According to HSE06, ordered Sc0.75Al0.25N in C2/m has a calculated direct band gap of 1.409 eV. At the HSE06@PBE level, WMoSe3Te in P3m1 (-0.8% biaxial strain in the (0001) plane) shows a calculated direct band gap of 1.630 eV. As measured, SiO2 (P42/mnm) at ambient pressure has an optical gap of 8.75 eV (single crystal, 290 K, optical absorption threshold). According to GW (G0W0 from PBE), rutile-type silicon(IV) oxide (under 6 GPa) has a calculated direct band gap of 8.152 eV. In the lab, Ga0.75Al0.25N (alloy, P63mc) shows a band gap of 3.95 eV (film, 106 nm, 300 K, spectroscopic ellipsometry). At the GW (G0W0 from PBE) level, ordered Ga0.75Al0.25N in P3m1 (ε_[0001] = -1.5%, uniaxial) shows a calculated direct band gap of 3.414 eV. According to HSE06@PBE, BeBrCl in Pbam (ε_[001] = -1%, uniaxial) has a calculated direct band gap of 7.152 eV. According to HSE06@PBE, AlB7N8 in Cm has a calculated direct band gap of 3.742 eV. According to HSE06@PBE, ZrCl4 (zirconium chloride) in P2/c has a calculated direct band gap of 5.197 eV. Measurements on unstrained SbSI (paraelectric, Pnma) find a smallest direct gap of 1.88 eV (along c, 298 K, E parallel to c, absorption edge). At the LDA level, SbSI (antimony sulphoiodide) in Pnma (ε_[001] = +2.25%, uniaxial) shows a calculated direct band gap of 1.535 eV.